Simulation summary

Cd2SeTe (P3m1), -3% uniaxial strain along [1-100] / PET-OMAD-S (machine-learned potential) / energy relative to the unstrained structure 3.199 meV per atom / uniaxial stress (+ tensile, − compressive) -1.084 GPa
L12 LaSn3 (Pm-3m) / PET-OMAD-S (machine-learned potential) / GH 16.51 GPa / Hill-averaged Young's modulus 45.28 GPa / C11 67.58 GPa / C12 53.94 GPa / C44 29.41 GPa / νH 0.371; vs measured: Young's modulus 64 GPa (nanoindentation), C11 70.5 GPa (295 K, inelastic neutron scattering), C12 42 GPa (295 K, inelastic neutron scattering), C44 33.5 GPa (295 K, inelastic neutron scattering)
Cs2LiAlI6 (P4/mmm, no. 123) / DFT (PBEsol) (remark: doubtful: the gap is so narrow that the bands may be crossed or inverted) / calculated energy gap 0.07 eV
ZrC (Fm-3m, no. 225), on the lattice of NbC / DFT (PBEsol) (remark: without LO-TO splitting) / ω_max(Γ) 571 cm⁻¹
KCuH2O2 (Amm2, no. 38) / DFT (PBE) / ρ_calc 3.014 g cm⁻³ / mean nearest-neighbour (NN) spacing 1.407 Å / unit cell dimension a 3.651 Å / lattice parameter b 3.742 Å / c-axis length 11.02 Å / average distance from the Cu site to its first coordination shell 2.020 Å
In2NSb (P-4m2, no. 115) / DFT-LDA (remark: doubtful) / DOS near EF (about ±0.2 eV) 0.385 states/eV per atom / ⟨vF⟩ 5.431 10⁵ m/s
AuCuSn2 (P-6m2, no. 187) / DFT (PBE) (remark: without LO-TO splitting) / ω_max(Γ) 208 cm⁻¹
HfZr2WCl12 (R-3m) / r2SCAN meta-GGA (remark: doubtful: it includes the strain energy of another functional's geometry) / heat of formation -1.51 eV/atom
SnSi5 (P3m1, no. 156) / DFT (PBEsol) / mean atomic volume 22.2 Å³/atom
pyrochlore Bi2Ru2O7 / r2SCAN meta-GGA / mean atomic volume 12.4 Å³/atom
HfTa2NbN4 (P-6m2), +2.4% biaxial strain in the (0001) plane / DFT (PBEsol) / unit cell dimension a 3.053 Å / c-axis length 10.91 Å / ρ_calc 12.99 g cm⁻³ / mean nearest-neighbour (NN) spacing 2.217 Å / shortest bond length from N to its first coordination sphere 2.199 Å / distance from nitrogen to the furthest atom in its first coordination sphere 2.258 Å
BaSO3 (P21/m, no. 11) / DFT (PBEsol) / lowest Γ-point phonon frequency excluding acoustic modes (imaginary reported as negative) 76.89 cm⁻¹
InGaAlP3 (P3m1, no. 156) / DFT (PBE) / average electron effective mass 0.11 mₑ
ordered Na0.5Li1.5CO3 (C2/m, no. 12) / PBE+D3 / calculated minimum direct band gap 4.044 eV
K3S2O (P3, no. 143), +0.8% biaxial strain in the (0001) plane / DFT (PBE) / mean atomic volume 27.5 Å³/atom
CoAgCu6 (P4/mmm, no. 123) / DFT (PBE) / unit cell dimension a 3.704 Å / c-axis length 7.307 Å / ρ_calc 9.076 g cm⁻³ / mean nearest-neighbour (NN) spacing 2.549 Å / shortest bond length from Ag to its first coordination sphere 2.619 Å / distance from silver to the furthest atom in its first coordination sphere 2.680 Å
TiSiC2 (P63mc), +1.5% biaxial strain in the (0001) plane / DFT-LDA / average electron effective mass 0.38 mₑ
CsTe2Se6 (R-3m) / MACE-MPA-0 (machine-learned potential) / lowest Γ-point phonon frequency excluding acoustic modes (imaginary reported as negative) -38.01 cm⁻¹
Au2Sn (P63/mmc, no. 194) / DFT (PBE) / calculated energy gap 0.00 eV
Hf2Ti2CrC5 (R-3m, no. 166) / PET-OMat-S (machine-learned potential) (remark: without LO-TO splitting) / ω_max(Γ) 671 cm⁻¹
TlFeSe2O8 (P321, no. 150) / PBE+U / heat of formation -1.25 eV/atom
TiVCN (P4/mmm, no. 123), on the lattice of TiNbCN / WC / DOS near EF (about ±0.2 eV) 0.621 states/eV per atom / ⟨vF⟩ 4.164 10⁵ m/s
Rb6TlAlO6 (Cm) / DFT (PBE) / average of the 4 shortest interatomic distances from the Tl site 2.208 Å
BiSbS3, ultrathin sheet / PW91 / calculated minimum direct band gap 1.238 eV
ordered Si2.5Ge0.5C2 (Cm, no. 8) / PET-OMAD-S (machine-learned potential) (remark: without LO-TO splitting) / ω_max(Γ) 806 cm⁻¹
Ag2SiTeO6 (R3, no. 146), +2.4% biaxial strain in the (0001) plane / PBE+D3 (remark: doubtful: the gap is so narrow that the bands may be crossed or inverted) / calculated energy gap 0.13 eV
La2PbHfO6 (R-3, no. 148) / DFT (PBEsol) / C13 44.13 GPa / C33 121.1 GPa / C44 39.38 GPa / νH 0.298 / longitudinal acoustic velocity (polycrystalline average) 4.468 km s⁻¹ / polycrystalline transverse sound velocity 2.397 km s⁻¹
SbAlPAs (Pmm2, no. 25) / DFT (PBE) / mean atomic volume 26.9 Å³/atom
CuBiSeCl2 (Cmcm, no. 63), +2.4% biaxial strain in the (001) plane / r²SCAN+D3(BJ) / unit cell dimension a 4.199 Å / lattice parameter b 13.01 Å / c-axis length 8.558 Å / ρ_calc 6.000 g cm⁻³ / mean nearest-neighbour (NN) spacing 2.591 Å / shortest bond length from Cl to its first coordination sphere 2.775 Å
ordered Ti2In0.5Al0.5C (P-6m2, no. 187), +3% biaxial strain in the (0001) plane / DFT (PBEsol) / mean atomic volume 14.8 Å³/atom
ordered Al0.5Ga0.5N (P4/mmm, no. 123) / r2SCAN meta-GGA / mean atomic volume 8.8 Å³/atom
B2 TaRu (Pm-3m) / DFT-LDA / mean atomic volume 15.1 Å³/atom; vs measured: volume 16.19 Å³/atom (diffraction)